Simulation summary

We ran LDA on Ta (space group #229) (remark: doubtful) and found that its density of states within about 0.2 eV of the Fermi level is 1.285 states/eV per atom, its elastic constant C11 is 297.0 GPa and its elastic constant C12 is 177.2 GPa. Experimentally, it has a C11 of 260.9 GPa (single crystal, 298 K) and a C12 of 157.4 GPa (single crystal, 300 K). We ran PET-OMat-S (machine-learned potential) on Ag4Te3 (space group #166) and found that its bulk modulus is 57 GPa.